{"compound": "orthorhombic AgAuAl intermetallic", "space_group": "Fmm2", "method": "PBEsol", "density of states within about 0.4 eV of the Fermi energy [states/eV per atom]": 0.246}
{"compound": "beta-Fe₂PO₅", "method": "PBEsol", "remark": "not the ground state", "density of states within about 0.4 eV of the Fermi energy [states/eV per atom]": 0.557, "spin polarisation near the Fermi level [%]": -81.03, "largest on-site spin moment [μ_B]": 3.867, "expt.": "Fe2PO5 (Pnma): ordered moment = 4.22 μB (for Fe, the larger of two iron sites, at 12.1 K)"}
{"compound": "ZnCuAg3", "space_group": "Cm", "system": "on the lattice of ZnAuAg3", "method": "HSE06", "density of states within about 0.4 eV of the Fermi energy [states/eV per atom]": 0.237}
{"compound": "tetragonal Cu₄Ru₂NiAl₉ intermetallic", "space_group": "P4mm", "method": "r²SCAN", "density of states within about 0.4 eV of the Fermi energy [states/eV per atom]": 0.268, "Hill-averaged shear modulus GH [GPa]": 44.26, "Young's modulus (Voigt–Reuss–Hill average) [GPa]": 120.7, "c11 [GPa]": 257.4, "c12 [GPa]": 64.30, "c13 [GPa]": 129.9}
{"compound": "Ru6Sn5P", "space_group": "Immm", "method": "PBEsol", "density of states within about 0.4 eV of the Fermi energy [states/eV per atom]": 0.607, "Hill-averaged shear modulus GH [GPa]": 57.99, "Young's modulus (Voigt–Reuss–Hill average) [GPa]": 158.7, "νH": 0.368, "polycrystalline longitudinal sound velocity [km s⁻¹]": 5.070, "transverse wave speed cT in a polycrystalline solid [km s⁻¹]": 2.314}
{"compound": "rhombohedral barium strontium copper arsenide (Ba₂SrCu₃As₃)", "space_group": "R32", "method": "optB88-vdW", "density of states within about 0.4 eV of the Fermi energy [states/eV per atom]": 0.281}
{"compound": "tetragonal NbW₂Al intermetallic", "space_group": "I4/mmm", "method": "HSE12s", "density of states within about 0.4 eV of the Fermi energy [states/eV per atom]": 0.779}
{"compound": "rhombohedral Mg₂GdNi₉ intermetallic", "space_group": "R-3m", "method": "MS-B86bl", "density of states within about 0.4 eV of the Fermi energy [states/eV per atom]": 0.925, "spin polarisation near the Fermi level [%]": -30.20, "largest on-site spin moment [μ_B]": 6.827}
{"compound": "rhombohedral In₂B₂PSb₃", "space_group": "R3m", "method": "PBEsol", "density of states within about 0.4 eV of the Fermi energy [states/eV per atom]": 0.356}
{"compound": "Zr8In4Cd3Ga", "space_group": "I4/mmm", "method": "vdW-DF2", "density of states within about 0.4 eV of the Fermi energy [states/eV per atom]": 0.769}
{"compound": "monoclinic NbW₂Mo₈ intermetallic", "space_group": "C2/m", "system": "(010)-plane biaxial strain: -0.8%", "method": "HSE06", "density of states within about 0.4 eV of the Fermi energy [states/eV per atom]": 0.398, "E_strain [meV atom⁻¹]": 3.784, "avg. in-plane stress (+ = tension) [GPa]": -4.879}
{"compound": "Mn3PO7", "space_group": "R3m", "method": "optB88-vdW", "density of states within about 0.4 eV of the Fermi energy [states/eV per atom]": 0.352, "spin polarisation near the Fermi level [%]": 87.37, "largest on-site spin moment [μ_B]": 3.655}
{"compound": "Co₃Mo₂Si Laves phase", "method": "SCAN", "density of states within about 0.4 eV of the Fermi energy [states/eV per atom]": 1.063}
{"compound": "omega-WB₂", "method": "LDA (VWN)", "density of states within about 0.4 eV of the Fermi energy [states/eV per atom]": 0.274}
{"compound": "monoclinic lead arsenide (PbAs)", "space_group": "C2/m", "method": "rev-vdW-DF2", "density of states within about 0.4 eV of the Fermi energy [states/eV per atom]": 0.266}
{"compound": "rhombohedral Sn₇S₂SeTe₄", "space_group": "R3m", "system": "in the Ge₇S₂SeTe₄ lattice", "method": "PBEsol", "density of states within about 0.4 eV of the Fermi energy [states/eV per atom]": 0.196}